Q: What does PET-OMAD-S (machine-learned potential) give for InBNP (P3m1)?
A: The V/N is 14 A^3/atom.

Q: What does PET-OMAD-S (machine-learned potential) give for In4PAsBi2 (P-42m)?
A: The V/N is 32 A^3/atom.

Task: estimate the r2SCAN meta-GGA result for Cu₄Pd (I4/m).
Answer: V/N 12 A^3/atom
Experiment gives Cu4Pd (P42/m) a volume of 12.44 Å³/atom (diffraction).

Q: What does DFT-LDA give for Hg₅CdTe₆ (P3m1) (ε_[0001] = +1.6%, uniaxial)?
A: The V/N is 34 A^3/atom.